r2SCAN+rVV10 run on As2Te3 (#14) finished: K_0 = 20 GPa [experimental value: As2Te3 (C2/m): bulk modulus 24 GPa (powder, high-pressure X-ray diffraction)]
r2SCAN+rVV10 run on HgGa2Si6Se2 (#166) finished: K_0 = 43 GPa
r²SCAN run on V6GaSi (#200) finished: K_0 = 193 GPa
r2SCAN+rVV10 run on InI (#225) finished: K_0 = 18 GPa